DFT results

PbO in P4/nmm by r2SCAN+rVV10 → static dielectric constant ε_0 16 [measured: static permittivity = 25.9 (tetragonal)]
CoTiO3 in R-3 by revPBE → static dielectric constant ε_0 32 [measured: static permittivity = 18.96 (powder, 0 K, capacitance at 1 kHz)]
Be2(BO3)(OH) in Pbca by HSE06+D3 → static dielectric constant ε_0 5
cobalt tantalate in P4_2/mnm by GGA-PBE → static dielectric constant ε_0 38 [measured: static permittivity = 29 (microwave dielectric measurement)]
lithium fluoride by r2SCAN+rVV10 → static dielectric constant ε_0 8 [measured: static permittivity = 9.3 (NaCl structure, single crystal, 298 K)]
lithium hydride in Fm-3m by HSEsol → static dielectric constant ε_0 13 [measured: static permittivity = 12.9]